Benchmark for ErNi4As2 (P42/mnm)

Volume
- measured: 13.98 Å³/atom (diffraction)
- calculated, r²SCAN: 13.68 Å³/atom
- calculated, GGA-PBE: 13.98 Å³/atom

Lattice constant c
- measured: 3.757 Å (diffraction)
- calculated, GGA-PBE: 3.775 Å

Lattice constant a
- measured: 7.216 Å (diffraction)
- calculated, GGA-PBE: 7.201 Å